Calculated properties

1. ScNbPt2Sn2 (Pmn21): r2SCAN volume 20.8 A^3/atom
2. CdTe (P42/mnm): r2SCAN+rVV10 volume 36.4 A^3/atom [measured: CdTe (F-43m): volume = 34.01 Å³/atom (diffraction)]
3. Fe3Co3Ge2 (Pmmm): r2SCAN volume 11.6 A^3/atom
4. Rb2InPuCl6 (P21/c): r2SCAN+U volume 34.3 A^3/atom
5. Yb4Hf3O12 (P-1): r2SCAN volume 12.7 A^3/atom
6. Cs2TcF6 (P-3m1): r2SCAN volume 18.8 A^3/atom [measured: volume = 18.66 Å³/atom (200 K, diffraction)]
7. C14H12Br2O6Zn (C2/c): r2SCAN+rVV10 volume 10.8 A^3/atom
8. La2MnO5 (P21/c): r2SCAN+U volume 12.6 A^3/atom
9. MgRh2Ga (P4/mmm): r2SCAN volume 14.1 A^3/atom
10. Nb2RuPt (P4/mmm): r2SCAN volume 15.9 A^3/atom
11. La2MnZnN (P4/mmm): r2SCAN volume 21.3 A^3/atom
12. C2H6ClCuN7 (P21/c): r2SCAN+rVV10 volume 10.3 A^3/atom [measured: volume = 11.24 Å³/atom (293 K, diffraction)]